First-principles data

TaFeCoSi (space group F-43m); r2SCAN+rVV10; V/N: 12 A^3/atom
tetragonal Cs2SrMgI2Br4 (space group I4/mmm, no. 139); DFT (PBEsol); V/N: 38 A^3/atom
orthorhombic TlIn4IBr4 (space group Imm2, no. 44); r2SCAN meta-GGA; V/N: 38 A^3/atom
tetragonal V3W2Al (space group P4/mmm, no. 123); PET-OMat-S (machine-learned potential); V/N: 15 A^3/atom
orthorhombic PbTiO3 (space group Imma, no. 74); r2SCAN meta-GGA; V/N: 13 A^3/atom; vs expt.: PbTiO3 (P4mm): volume 12.68 Å³/atom (298 K, diffraction)
tetragonal SrAgPO4 (space group I-4, no. 82); MACE-MPA-0 (machine-learned potential); V/N: 19 A^3/atom
cubic ScNbAl4 (space group F-43m, no. 216); HSE06 hybrid DFT; V/N: 17 A^3/atom
monoclinic PbCd3S4 (space group Cm, no. 8); DFT (PBEsol); V/N: 25 A^3/atom
tetragonal FrInO2 (space group I-42d, no. 122); PET-MAD-S 1.6+D3(BJ) (machine-learned potential); V/N: 22 A^3/atom
GdHBr2 (space group P63/mmc); r2SCAN+D3(BJ); V/N: 23 A^3/atom
hexagonal NbS (space group P-6m2, no. 187), (10-10) biaxial strain, ε = +1%; HSE06 hybrid DFT; V/N: 15 A^3/atom; vs expt.: unstrained NbS (P-6m2): volume 15.55 Å³/atom (diffraction)
trigonal BaMg2AsBi (space group P3m1, no. 156); r2SCAN meta-GGA; V/N: 30 A^3/atom
cubic CuSnBi (space group F-43m, no. 216), under 4.5 GPa; DFT (PBEsol); V/N: 22 A^3/atom
NbMoS3Se (space group P3m1); HSE06+D3(BJ); V/N: 18 A^3/atom
orthorhombic GaAlSb2 (space group Pmm2, no. 25); DFT-LDA; V/N: 28 A^3/atom
orthorhombic TiSi3C4 (space group Pmm2, no. 25), (001) biaxial strain, ε = -0.5%; SevenNet-l3i5 (machine-learned potential); V/N: 11 A^3/atom
SrCdAsI (space group R-3m), -2% biaxial strain in the (0001) plane; rVV10; V/N: 32 A^3/atom
tetragonal CsCdP (space group P4/nmm, no. 129); PET-OMat-S+D3(BJ) (machine-learned potential); V/N: 29 A^3/atom
cubic MnIrCo4 (space group F-43m, no. 216); r2SCAN meta-GGA; V/N: 12 A^3/atom
tetragonal Sr2CaBN3 (space group P4/mmm, no. 123); DFT-LDA; V/N: 16 A^3/atom
tetragonal CaMgLi (space group I4mm, no. 107); HSE06 hybrid DFT; V/N: 28 A^3/atom
15R-ZnS (space group R3m, no. 160), (0001) biaxial strain, ε = +0.8%; r2SCAN meta-GGA; V/N: 20 A^3/atom; vs expt.: unstrained ZnS (15-layer polytype, R3m): volume 19.85 Å³/atom (diffraction)
monoclinic Ga2S3 (space group Cm, no. 8); DFT (PBEsol); V/N: 24 A^3/atom; vs expt.: Ga2S3 (Cc): volume 21.34 Å³/atom (294 K, diffraction)
monoclinic TeSe2 (space group C2/m, no. 12), -1% strain applied along the [001] axis; optB86b-vdW (remark: doubtful: it relaxed to a cell whose proportions differ from the given one's by over 8%); V/N: 27 A^3/atom